crystal	space group	system	lab value	theory	remark	result
rhombohedral ordered Mg0.2Cd0.2Zn0.6S	#160	-	-	PET-OMat-S+D3(BJ) (machine-learned potential)	-	B_0 68 GPa
MgPd2As	Fm-3m	-	-	PET-OMAD-S (machine-learned potential)	-	G_VRH 16.26 GPa; polycrystalline Young's modulus (Hill) 46.69 GPa; elastic stiffness coefficient c11 124.1 GPa; elastic stiffness coefficient c12 120.9 GPa; elastic stiffness coefficient c44 46.70 GPa; Poisson's ratio (Voigt–Reuss–Hill average) 0.436
hexagonal intermetallic Mg3Ca	#194	-	-	r²SCAN	-	calculated energy band gap 0.0 eV
γ-MoC	P-6m2	+2% biaxial strain in the (0001) plane, other dimensions held	unstrained MoC (NaCl type, Fm-3m): band gap = 0 eV (a metal, no gap)	HSE	-	calculated energy band gap 0.0 eV
trigonal Al2BP2As	#156	-	-	r²SCAN	-	unit cell dimension a 3.710 angstrom; unit cell dimension c 9.218 angstrom; mass per unit volume 3.047 g/cm3; mean nearest-neighbour distance 2.188 angstrom; shortest P nearest-neighbour distance 1.969 angstrom; longest center-to-vertex distance in the P coordination polyhedron 2.355 angstrom
rhombohedral In4BAs4Sb	#160	at 3 GPa	-	GGA-PBEsol	doubtful	density of states N(E) averaged over approximately E_F ± 0.2 eV 0.114 states/eV per atom
tetragonal Ga2PN	#123	-2.4% biaxial strain in the (001) plane	-	GGA-PBEsol	-	minimum optical phonon frequency ω_min at the Γ point (imaginary modes negative) -244.9 1/cm
orthorhombic PbMgAsP	#24	-	-	WC	doubtful: the gap is so narrow that the bands may be crossed or inverted	calculated E_g^dir 0.107 eV
orthorhombic CaLi2Cl2Br2	#65	-	-	HSE	-	minimum optical phonon frequency ω_min at the Γ point (imaginary modes negative) -126.9 1/cm
tetragonal ordered Cs0.5Rb0.5CaAs0.5Sb0.5	#99	-	-	PET-OMAD-S (machine-learned potential)	-	mean atomic volume 38 Å³ per atom
tetragonal ordered Ga0.25Al0.75P0.5Sb0.5	#115	-1% uniaxial strain along [001]	-	r²SCAN	-	mean atomic volume 24 Å³ per atom
Ag2GaAlO4	P-6m2	-	-	PET-OMAD-S+D3(BJ) (machine-learned potential)	without LO-TO splitting	top zone-centre optical mode 740 1/cm
monoclinic Na5KO2S	#8	-	-	LDA	-	E_f -1.3 eV atom⁻¹
rhombohedral ordered Mg0.25Cd0.5Zn0.25O	#160	-	-	GGA-PBEsol	-	G_VRH 22.96 GPa; polycrystalline Young's modulus (Hill) 64.49 GPa; elastic stiffness coefficient c11 145.9 GPa; elastic stiffness coefficient c12 85.88 GPa; elastic stiffness coefficient c13 88.52 GPa; elastic stiffness coefficient c33 210.1 GPa
monoclinic ordered MgGe2S1.5Se1.5	#8	-	-	GGA-PBEsol	without LO-TO splitting	top zone-centre optical mode 282 1/cm
tetragonal hafnium titanium silicide (HfTiSi)	#129	+0.8% uniaxial strain along [110]	-	PBEsol+DMFT	-	largest long-lived d-shell local moment in the paramagnetic state 0.277 Bohr magnetons; max. instantaneous d moment 1.652 Bohr magnetons; quasiparticle mass enhancement 1.225
thortveitite-type scandium digermanate	-	-	-	GGA-PBEsol	without LO-TO splitting	top zone-centre optical mode 993 1/cm
tetragonal B2PAs	#115	-	-	optB86b-vdW	-	calculated energy band gap 1.1 eV
rhombohedral ordered Cd0.5Hg0.25Zn0.25S	#160	+3% uniaxial strain along [1-100]	-	HSE	-	mean atomic volume 24 Å³ per atom
trigonal Zn2Cd4Se5Te	#156	at 2 GPa	-	HSE	-	calculated energy band gap 0.8 eV
monoclinic BiCoMgK3O6	#5	-	-	HSE	-	largest atomic spin magnetic moment 2.721 Bohr magnetons
monoclinic intermetallic Fe5Ir	#12	-	-	MACE-MPA-0 (machine-learned potential)	-	B_0 199 GPa
CoInSi	P21/m	-	-	HISS	-	calculated energy band gap 0.0 eV
orthorhombic strontium magnesium titanium oxide (SrMg2Ti2O7)	#44	-3% uniaxial strain along [100]	-	GGA-PBEsol	without LO-TO splitting	top zone-centre optical mode 764 1/cm
monoclinic ordered Cs0.2K0.8F	#12	-	-	LDA	doubtful: it includes the strain energy of another functional's geometry	E_f -2.9 eV atom⁻¹
trigonal magnesium cadmium zinc telluride (Mg2CdZn3Te6)	#156	+0.8% biaxial strain in the (0001) plane	-	GGA-PBEsol	-	minimum optical phonon frequency ω_min at the Γ point (imaginary modes negative) 20.89 1/cm
hexagonal titanium ruthenium germanide (TiRuGe)	#187	-	-	TPSS	-	E_f -0.5 eV atom⁻¹
In3AlP2As2	R3m	-	-	GGA-PBEsol	-	mean atomic volume 25 Å³ per atom
monoclinic lithium fluorosulfate (LiSO3F)	#12	-1.5% biaxial strain in the (001) plane	LiSO3F (C2/m): a = 8.54, b = 7.62, c = 4.98 Å (crystal structure determination, on the paper's own axes)	r2SCAN+D3(BJ)	-	unit cell dimension a 8.315 angstrom; b lattice parameter 7.363 angstrom; unit cell dimension c 4.727 angstrom; mass per unit volume 2.434 g/cm3; mean nearest-neighbour distance 1.535 angstrom; shortest F nearest-neighbour distance 1.570 angstrom
hexagonal TiSTe	#187	at 1.5 GPa	-	HSE06+D3(BJ)	-	magnetization M 0.0 μB per atom
trigonal intermetallic Pd9CdIn2	#164	-	-	r²SCAN	-	mean atomic volume 16 Å³ per atom
monoclinic calcium thallium bromide (CaTl2Br4)	#12	-	-	r2SCAN+rVV10	doubtful: it relaxed to a cell whose proportions differ from the given one's by over 8%	E_f -1.7 eV atom⁻¹